Computed values

When Al4PAs2Sb (R3m) (+1% uniaxial strain parallel to [0001]) is calculated with PBEsol, the lattice constant a is 4.053 Å, the lattice constant c is 40.32 Å, the density is 3.564 g/cm³, the mean distance to the nearest neighbour is 2.462 Å, the shortest distance from Sb to its first shell of neighbours is 2.581 Å and the longest distance from Sb to its first shell of neighbours is 2.667 Å. We ran r²SCAN on Y4P2S3 (P-6m2) and found that its lattice constant a is 8.204 Å, its lattice constant c is 3.840 Å, its density is 3.812 g/cm³ and its mean distance to the nearest neighbour is 2.725 Å. When HfNb2CN2 (Imm2) is calculated with PBEsol, the lattice constant a is 3.136 Å, the lattice constant b is 4.402 Å, the lattice constant c is 9.573 Å, the density is 10.16 g/cm³, the mean distance to the nearest neighbour is 2.194 Å and the shortest distance from C to its first shell of neighbours is 2.178 Å. We ran PBEsol on CdZnO2 (P-4m2) (at 4 GPa) and found that its lattice constant a is 3.317 Å, its lattice constant c is 4.879 Å, its density is 6.489 g/cm³, its mean distance to the nearest neighbour is 2.013 Å and its mean distance from the Cd site to its 4 nearest neighbours is 2.165 Å. We ran r²SCAN on BaPbZrNbO6 (P4mm) (at 5 GPa) and found that its lattice constant a is 4.094 Å, its lattice constant c is 8.199 Å, its density is 7.547 g/cm³, its mean distance to the nearest neighbour is 2.196 Å and its mean distance from the Nb site to its 6 nearest neighbours is 2.035 Å. When Sc4In3N7 (R-3m) (R-3m ordering, 14% unlike pairs) is calculated with PBE, the lattice constant a is 3.257 Å, the lattice constant c is 55.63 Å, the density is 6.066 g/cm³ and the mean distance to the nearest neighbour is 2.292 Å. We ran PBEsol on LiMgGa2Ge2 (P3m1) and found that its lattice constant a is 4.386 Å, its lattice constant c is 6.547 Å, its density is 4.810 g/cm³ and its mean distance to the nearest neighbour is 2.687 Å. We ran PBEsol on CaMn2Sb2 (P-3m1) and found that its lattice constant a is 4.355 Å, its lattice constant c is 7.368 Å, its density is 5.398 g/cm³, its mean distance to the nearest neighbour is 2.706 Å, its shortest distance from Sb to its first shell of neighbours is 2.594 Å and its longest distance from Sb to its first shell of neighbours is 2.695 Å. In the lab, it shows a = 4.536, c = 7.493 Å (single crystal, single-crystal XRD). We ran PBEsol on NdOBr (Cmme) and found that its lattice constant a is 5.607 Å, its lattice constant b is 5.633 Å, its lattice constant c is 7.492 Å, its density is 6.741 g/cm³, its mean distance to the nearest neighbour is 2.599 Å and its shortest distance from O to its first shell of neighbours is 2.311 Å. We ran r²SCAN on β-Sn3N4 (P6_3/m) and found that its lattice constant a is 8.856 Å, its lattice constant c is 3.439 Å, its density is 5.859 g/cm³ and its mean distance to the nearest neighbour is 2.032 Å. Experiment gives Sn3N4 (γ, spinel, Fd-3m) a density of 7.42 g/cm³. When MgIr2Al (Fm-3m) is calculated with PBEsol, the lattice constant a is 6.051 Å, the density is 13.06 g/cm³ and the mean distance to the nearest neighbour is 2.620 Å. We ran PBE on MgZnSi2N4 (Pc) ((001) biaxial strain, ε = +1%) and found that its lattice constant a is 5.104 Å, its lattice constant b is 5.345 Å, its lattice constant c is 8.144 Å, its density is 3.867 g/cm³, its mean distance to the nearest neighbour is 1.837 Å and its shortest distance from Zn to its first shell of neighbours is 2.069 Å. When Sn2WSiO8 (R3m) (at 0.5 GPa) is calculated with r²SCAN, the lattice constant a is 5.811 Å, the lattice constant c is 32.41 Å, the density is 3.035 g/cm³, the mean distance to the nearest neighbour is 1.753 Å, the shortest distance from Si to its first shell of neighbours is 1.591 Å and the longest distance from Si to its first shell of neighbours is 1.631 Å. When a sheet of In4TeSeS2 is calculated with r²SCAN, the lattice constant a is 4.038 Å, the lattice constant b is 6.952 Å, the mean distance to the nearest neighbour is 2.589 Å and the height between the outermost atoms is 5.614 Å. When TaSiAs (P4/nmm) (+1% biaxial strain in the (001) plane) is calculated with PBEsol, the lattice constant a is 3.516 Å, the lattice constant c is 7.817 Å, the density is 9.757 g/cm³, the mean distance to the nearest neighbour is 2.614 Å, the shortest distance from Ta to its first shell of neighbours is 2.660 Å and the longest distance from Ta to its first shell of neighbours is 2.783 Å. In the lab, unstrained TaSiAs (tetragonal, P4/nmm) shows a = 3.499, c = 7.857 Å. When NbMoS3Se (P3m1) (at 1.5 GPa) is calculated with PBE+D3(BJ), the lattice constant a is 3.240 Å, the lattice constant c is 11.86 Å, the density is 5.603 g/cm³, the mean distance to the nearest neighbour is 2.446 Å, the shortest distance from Mo to its first shell of neighbours is 2.402 Å and the longest distance from Mo to its first shell of neighbours is 2.526 Å. We ran LDA on IrMn (P4/mmm) and found that its lattice constant a is 2.607 Å, its lattice constant c is 3.586 Å, its density is 16.84 g/cm³, its mean distance to the nearest neighbour is 2.571 Å, its shortest distance from Mn to its first shell of neighbours is 2.571 Å and its longest distance from Mn to its first shell of neighbours is 2.607 Å. Measurements on IrMn (P4/mmm) find a = 2.726, c = 3.643 Å (diffraction). We ran PBE on MnP-type FeAs (Pnma) and found that its lattice constant a is 5.468 Å, its lattice constant b is 3.275 Å, its lattice constant c is 6.045 Å, its density is 8.024 g/cm³, its mean distance to the nearest neighbour is 2.336 Å and its shortest distance from Fe to its first shell of neighbours is 2.336 Å. Experiment gives it a = 5.44, b = 3.371, c = 6.026 Å (diffraction, on the paper's own axes) and a density of 7.83 g/cm³ (298 K). We ran PBE on chalcopyrite CuInSe2 (I-42d) (-1% uniaxial strain along [001]) and found that its lattice constant a is 5.892 Å, its lattice constant c is 11.69 Å, its density is 5.503 g/cm³, its mean distance to the nearest neighbour is 2.496 Å, its shortest distance from Se to its first shell of neighbours is 2.442 Å and its longest distance from Se to its first shell of neighbours is 2.656 Å. In the lab, unstrained CuInSe2 (I-42d) shows a = 5.782, c = 11.619 Å (X-ray powder diffraction at room temperature). In the lab, unstrained CuInSe2 (chalcopyrite, I-42d) shows a density of 5.77 g/cm³. We ran PBEsol on Ta (Im-3m) (at 12 GPa) and found that its lattice constant a is 3.225 Å, its density is 17.92 g/cm³, its mean distance to the nearest neighbour is 2.793 Å, its shortest distance from Ta to its first shell of neighbours is 2.793 Å, its longest distance from Ta to its first shell of neighbours is 2.793 Å and its change in volume is -5.044 %. Measurements on Ta (Im-3m) at ambient pressure find a = 3.296 Å (single crystal, native mineral grains, possibly impure) and a density of 16.6 g/cm³ (at STP). When CdI2-type MgI2 (P-3m1) ((0001) biaxial strain, ε = -2%) is calculated with PBE+D3(BJ), the lattice constant a is 4.039 Å, the lattice constant c is 6.902 Å, the density is 4.737 g/cm³, the mean distance to the nearest neighbour is 2.889 Å, the shortest distance from I to its first shell of neighbours is 2.889 Å and the longest distance from I to its first shell of neighbours is 2.889 Å. As measured, unstrained MgI2 (CdI2 type, P-3m1) has a = 4.14, c = 6.9 Å. As measured, unstrained MgI2 (P-3m1) has a density of 4.43 g/cm³ (298 K). We ran PBE on CrVO4-type PVO4 (Cmcm) (-1.2% uniaxial strain parallel to [100]) (remark: not the ground state) and found that its lattice constant a is 5.197 Å, its lattice constant b is 7.930 Å, its lattice constant c is 6.457 Å, its density is 3.642 g/cm³, its mean distance to the nearest neighbour is 1.614 Å and its shortest distance from V to its first shell of neighbours is 1.932 Å. As measured, PVO4 (Cmcm) has a = 5.232, b = 7.774, c = 6.285 Å (X-ray diffraction, on the paper's own axes). When Al13Os4 (C2/m) (-0.75% uniaxial strain along [100]) is calculated with PBE, the lattice constant a is 17.58 Å, the lattice constant b is 4.250 Å, the lattice constant c is 7.820 Å, the density is 7.011 g/cm³, the mean distance to the nearest neighbour is 2.557 Å and the shortest distance from Al to its first shell of neighbours is 2.466 Å. When ReRh (P4/mmm) is calculated with PBE, the lattice constant a is 2.695 Å, the lattice constant c is 3.958 Å, the density is 16.70 g/cm³, the mean distance to the nearest neighbour is 2.695 Å, the shortest distance from Re to its first shell of neighbours is 2.695 Å and the longest distance from Re to its first shell of neighbours is 2.747 Å. We ran PBEsol on hcp K (P6_3/mmc) (remark: doubtful) and found that its lattice constant a is 4.569 Å, its lattice constant c is 7.652 Å and its mean distance to the nearest neighbour is 4.569 Å. We ran PBEsol on InPS4 (I-4) (-1.5% uniaxial strain parallel to [001]) and found that its lattice constant a is 5.680 Å, its lattice constant c is 8.823 Å, its density is 3.197 g/cm³, its mean distance to the nearest neighbour is 2.128 Å, its shortest distance from P to its first shell of neighbours is 2.055 Å and its longest distance from P to its first shell of neighbours is 2.055 Å. In the lab, unstrained InPS4 (tetragonal, I-4) shows a = 5.6 Å and a density of 3.177 g/cm³ (calculated from X-ray cell). When Ag6GaAlF12 (R-3m) is calculated with PBEsol, the lattice constant a is 6.236 Å, the lattice constant c is 24.48 Å, the density is 5.872 g/cm³ and the mean distance to the nearest neighbour is 2.031 Å. When B2 RuAl (Pm-3m) (at 5 GPa) is calculated with PBE, the lattice constant a is 2.980 Å, the density is 8.034 g/cm³, the mean distance to the nearest neighbour is 2.581 Å, the shortest distance from Al to its first shell of neighbours is 2.581 Å, the longest distance from Al to its first shell of neighbours is 2.581 Å and the change in volume is -2.300 %. As measured, RuAl (Pm-3m) at ambient pressure has a = 2.992 Å (quoted from Fleischer et al.). As measured, RuAl (CsCl type (B2), Pm-3m) at ambient pressure has a density of 7.87 g/cm³ (theoretical density). We ran PBEsol on PbNb2O6 (R3) ((0001) biaxial strain, ε = +1%) and found that its lattice constant a is 10.57 Å, its lattice constant c is 11.48 Å, its density is 6.575 g/cm³, its mean distance to the nearest neighbour is 1.974 Å, its shortest distance from Pb to its first shell of neighbours is 2.300 Å and its longest distance from Pb to its first shell of neighbours is 2.977 Å. Experiment gives unstrained PbNb2O6 (changbaiite, R3m) a density of 6.48 g/cm³. We ran LDA on Y2ScNb (Pmm2) and found that its lattice constant a is 3.211 Å, its lattice constant b is 5.132 Å, its lattice constant c is 5.755 Å, its density is 5.527 g/cm³ and its mean distance to the nearest neighbour is 3.152 Å. When Ta2NbTe6 (Cm) (-0.75% biaxial strain in the (100) plane) is calculated with PBE+D3(BJ), the lattice constant a is 14.54 Å, the lattice constant b is 3.572 Å, the lattice constant c is 9.138 Å, the density is 9.044 g/cm³, the mean distance to the nearest neighbour is 2.737 Å and the shortest distance from Nb to its first shell of neighbours is 2.668 Å. When MnS2 (Fd-3m) is calculated with PBEsol, the lattice constant a is 9.374 Å, the density is 3.841 g/cm³ and the mean distance to the nearest neighbour is 2.309 Å. In experiments on MnS2 (cubic, Pa-3), the density is 3.463 g/cm³.